First-principles data

Calculations on YVO4 (I41/amd) with DFT-PBE yield a static permittivity of 12.5. In the lab, it shows a static permittivity of 11.03 (polycrystal, microwave TE01δ resonator).
With r²SCAN0, we obtain for orthorhombic CsPbBr3 a static permittivity of 25.4. Experiment gives it a static permittivity of 20.5 (MHz dielectric measurement).
Calculations on tetragonal BaO2 (I4/mmm) with HSEsol yield a static permittivity of 14.0. In the lab, it shows a static permittivity of 10.7 (C11, at 2 MHz).
With PBE+D3, we obtain for green phase BaY2CuO5 a static permittivity of 20.9. Measurements on it find a static permittivity of 9.4 (ceramic, at 12 GHz).
Calculations on rock-salt BaS with B3LYP yield a static permittivity of 13.8. Experiment gives it a static permittivity of 11.3.
Calculations on Bi3FeMo2O12 (C2/c) with revPBE+D3 (remark: D3 may have made this false) yield a static permittivity of 26.9.
With HSEsol, we obtain for rock-salt LiH a static permittivity of 13.3. In experiments on it, the static permittivity is 12.9 (298 K, lithium-7 isotope).
With HSE06+D3, we obtain for o-TbMnO3 a static permittivity of 16.4. In experiments on it, the static permittivity is 15.91 (single crystal, along a, 5 K, infrared reflectivity).
With B3LYP, we obtain for triclinic Ag2Mo2O7 (remark: it relaxed far from the starting structure) a static permittivity of 13.2. Measurements on it find a static permittivity of 13.3 (ceramic, microwave, sintered at 460 C).
Calculations on santarosaite (CuB2O4) with RPBE yield a static permittivity of 8.2. Measurements on CuB2O4 (I-42d) find a static permittivity of 5.3 (tetragonal, ceramic, 293 K, terahertz time domain spectroscopy).
With PBE0, we obtain for orthorhombic InBr (Cmcm) a static permittivity of 43.0. In the lab, it shows a static permittivity of 34.7.
Calculations on trigonal BiTeI (P3m1) with r²SCAN+rVV10 yield a static permittivity of 25.6.
With HSE06+D3, we obtain for ilmenite CoTiO3 (remark: D3 may have made this false) a static permittivity of 19.2. As measured, CoTiO3 (R-3) has a static permittivity of 18.96 (powder, 0 K, capacitance at 1 kHz).
With PBE0, we obtain for AlSb a static permittivity of 11.0. In experiments on it, the static permittivity is 11 (zincblende).
Calculations on stibiocolumbite (NbSbO4) with r²SCAN+rVV10 yield a static permittivity of 62.7.
With PBE+D3, we obtain for Sr2InNbO6 (P21/c) a static permittivity of 26.6. Experimentally, Sr2InNbO6 (phase not stated) has a static permittivity of 26 (ceramic, microwave frequency).
With HSEsol, we obtain for BaSi2O5 (Pnma) a static permittivity of 7.8. In the lab, it shows a static permittivity of 6.7 (polycrystal, 92% dense, Hakki-Coleman resonator).
With DFT-r2SCAN, we obtain for chalcostibite CuSbS2 (Pnma) a static permittivity of 21.3. When it is measured, the static permittivity is 100 (295 K, at 10 GHz, along chain axis).
Calculations on alpha-TeO2 (P41212) with revPBE+D3 yield a static permittivity of 26.0. When it is measured, the static permittivity is 23.44 (paratellurite, single crystal, 300 K).
Calculations on wurtzite GaN (P63mc) with DFT-PBEsol yield a static permittivity of 10.5. In the lab, it shows a static permittivity of 8.9 (2H).
With r²SCAN+D4, we obtain for scheelite-type PbWO4 (I41/a) a static permittivity of 23.9. As measured, it has a static permittivity of 21.4 (ceramic, microwave frequency).
Calculations on trigonal Sr5Nb4O15 (P-3c1) with PBE+D3 yield a static permittivity of 71.2. In experiments on it, the static permittivity is 40 (polycrystal, 93% dense, microwave resonator).
With DFT (LDA), we obtain for rock-salt NaF (Fm-3m) a static permittivity of 4.6. When it is measured, the static permittivity is 5 (298 K).
With r²SCAN0, we obtain for tetragonal Ba2TbNbO6 (I4/m) a static permittivity of 38.1. In the lab, Ba(Tb0.5Nb0.5)O3 (alloy) shows a static permittivity of 39 (ceramic, microwave frequency).